Crystal, Space group, Method, Volume [Å³/atom], experiment
NbMoW2S3Se5, Pm, PBE+D3(BJ), 19.2, -
Al3BiAsSb, P3m1, PBEsol, 27.9, -
Sr2MgB2O6, C2/m, MACE-MPA-0+D3(BJ) (machine-learned potential), 11.5, "volume = 11.35 Å³/atom (113 K, diffraction)"
Ru3RhAl4, Im-3m, PBEsol, 13.2, -
Zn5S4Se, Imm2, PET-MAD-S 1.6 (machine-learned potential), 20.2, -
ordered Zn0.5Cd0.5Al2Se4, C2, r2SCAN, 25.1, -
cubic SrZrO3, Pm-3m, SevenNet-0 (machine-learned potential), 14.8, SrZrO3 (Pnma): volume = 13.79 Å³/atom (diffraction)
Cu2Cd Laves phase, P63/mmc, PBE, 15.0, -
Y3NiPd2Al3, P-6, PBEsol, 18.8, -
tetragonal PTO, P4mm, LDA, 12.1, "volume = 12.68 Å³/atom (298 K, diffraction)"
LiAg, P4/mmm, PBEsol, 15.2, LiAg (Pm-3m): volume = 15.90 Å³/atom (diffraction)
LiMg2Sn, Cm, PET-OMat-S (machine-learned potential), 22.2, -